crystal & space group & case & measured & functional & result \\
\hline
Po$_3$Se$_4$ & C2/c & - & - & r2SCAN+rVV10 & b-axis plasma frequency 3.39 eV; plasma frequency along the c axis 4.72 eV; ω$_p$ (maximum over directions) 4.79 eV \\
(SF3)(BF4) & I-4 & - & (SF3)(BF4) (Pnma): volume = 13.77 Å³/atom (diffraction) & HSE06+D3 & volume 17.4 Å³/atom \\
As$_3$CNb$_4$ & P6$_3$/mmc & - & - & r2SCAN & net magnetization 0.00 μB per atom \\
BaO & P6$_3$/mmc & - & BaO (Fm-3m): cohesive energy = 5.09 eV per atom; BaO (halite, Fm-3m): density = 6.09 g/cm³ (calculated from molar volume) & r2SCAN & density 5.12 g cm⁻³; formation energy ΔE$_{cp}$ relative to the most competing phases 42 meV atom⁻¹; cohesive energy of the solid 5.16 eV atom⁻¹ \\
FeO$_{10}$Pd$_9$ & P2/m & - & - & r2SCAN+U & volume 12.5 Å³/atom \\
calcite BLuO$_3$ & R$\bar{3}$c & - & BLuO3 (phase not stated): density = 6.9 g/cm³ & r2SCAN & density 6.89 g cm⁻³; formation energy ΔE$_{cp}$ relative to the most competing phases 13 meV atom⁻¹; cohesive energy of the solid 7.13 eV atom⁻¹ \\
O$_7$Ta$_2$Ti & C2/m & - & - & r2SCAN+U & volume 13.4 Å³/atom \\
B$_2$BaSe$_6$ & Cmce & - & volume = 24.85 Å³/atom (diffraction) & r2SCAN+rVV10 & volume 24.8 Å³/atom \\
Zn5Ga12O2N14 & Pm & (110) surface & - & r2SCAN & E$_{surf}$ 1.65 J/m² \\
wurtzite GaN & P63mc & temperature: 300 & thermal conductivity = 200 W/(m K) (along c) & r2SCAN & κ$_{ph}$ ∥ c (300 K, BTE, r2SCAN) 232.55 W/m-K \\
In$_4$Sn$_3$ & R$\bar{3}$m & - & - & r2SCAN & ΔH$_f$ 0.10 eV atom⁻¹ \\
Cd$_3$In$_2$Se$_6$ & P$\bar{3}$m1 & - & - & HSE06 & calculated bandgap energy 0.00 eV \\
Cu$_3$Gd$_2$Mn$_2$Ni$_5$ & R3m & - & - & phonons alone in PBEsol, with the spins held in order, at 300 K & phonon-limited electron MFP at 300 K 10.8 nm; phonon-limited electrical resistivity at 300 K 33.11 μΩ-cm \\
B$_3$Ba$_4$C$_9$Mg$_2$N$_9$O$_{15}$ & R3 & - & - & HSE06 & net magnetization 0.00 μB per atom \\
Ba2Pb & Fm-3m & - & - & HSE06 & volume 51.2 Å³/atom \\
AuNa$_2$P & Cmcm & temperature: 300 & - & r2SCAN & κ$_{ph}$ ∥ c (300 K, BTE, r2SCAN) 1.44 W/m-K \\